compound  symmetry  case  method  remark  highest zone-center phonon frequency [cm-1]  observed
Al₅GaAs₅Sb  P3m1  -  r²SCAN  without LO-TO splitting  388  -
GaY₂Lu₃N₆  P6̄m2  in the unit cell of Sc₃Y₂GaN₆  GGA-PBEsol  without LO-TO splitting  814  -
lanthanum oxyiodide (LaOI)  P4/nmm  -  rev-vdW-DF2  without LO-TO splitting  449  -
Al₂Ga₃InSb₆  Pmm2  -  GGA-PBEsol  without LO-TO splitting  320  -
ZnMg₃KPAs₂  Pmm2  -  r²SCAN  without LO-TO splitting  334  -
Al₄InNAs₄  Imm2  -  GGA-PBEsol  without LO-TO splitting  449  -
Sn₂Ir₂Mg  P3̄m1  +1.5% isotropic strain within the (112̄0) plane  r²SCAN  without LO-TO splitting  300  -
FeSi-type chromium monogermanide  -  -  r²SCAN  doubtful; without LO-TO splitting  306  -
NaLi2AcP2  P-3m1  -1.5% biaxial strain in the (0001) plane  r²SCAN  without LO-TO splitting  388  -
PbAuNaSe₂  P2/c  -  r²SCAN  without LO-TO splitting  237  -
CdSe  R3m  -2% uniaxial strain along [1-100]  GGA-PBEsol  without LO-TO splitting  198  -
4H-SnS2  P63mc  +1% biaxial strain in the (0001) plane  rev-vdW-DF2  without LO-TO splitting  337  unstrained SnS2 (P-3m1): highest zone-centre phonon 339 cm⁻¹ (single crystal, room-temperature far-infrared reflectivity)
laitakarite (Bi₄Se₃)  -  +3% isotropic strain within the (0001) plane  SevenNet-0+D3(BJ) (machine-learned potential)  without LO-TO splitting  144  -
AlAsSiSe  P3m1  -  DFT-LDA  without LO-TO splitting  493  -
GaInLu₄N₆  P2/m  -  GGA-PBEsol  without LO-TO splitting  602  -
BiIn₆Ca₃Sb₂  C2/m  -  PET-OMat-S (machine-learned potential)  without LO-TO splitting  170  -